compound & space group & system & experiment & method & remark & result \\
\hline
LuTi2Ga4 & I4/mmm & under uniaxial strain of +3.6% in the [001] direction & - & vdW-DF2 & - & computed band-gap energy 0.0 eV \\
Mo3NbN4 & I4/mmm & - & - & PET-OMAD-S (machine-learned potential) & without LO-TO splitting & ω_max(Γ) 547 cm⁻¹ \\
LiZrRuAs & F-43m & - & - & SCAN+rVV10 & - & reciprocal of the direction-averaged inverse hole effective mass 0.607 m_e \\
Ti2Se3 & R-3c & ε_biax = +1% in the (0001) plane & - & LDA & - & atomic volume 20 Å³ per atom \\
ordered CuIn0.5Ga0.5S2 & I-4 & under uniaxial strain of +0.75% in the [110] direction & - & HSE06 & - & atomic volume 20 Å³ per atom \\
Y3IrPd2Al3 & P-62m & - & - & PET-OMat-S (machine-learned potential) & - & atomic volume 20 Å³ per atom \\
Be3ZnS3Te & R3m & - & - & r2SCAN & - & enthalpy of formation -0.9 eV atom⁻¹ \\
silver gallium sulfide (AgGaS2) & C2/m & - & AgGaS2 (I-42d): volume = 21.30 Å³/atom (diffraction) & PET-MAD-S 1.6+D3(BJ) (machine-learned potential) & - & atomic volume 20 Å³ per atom \\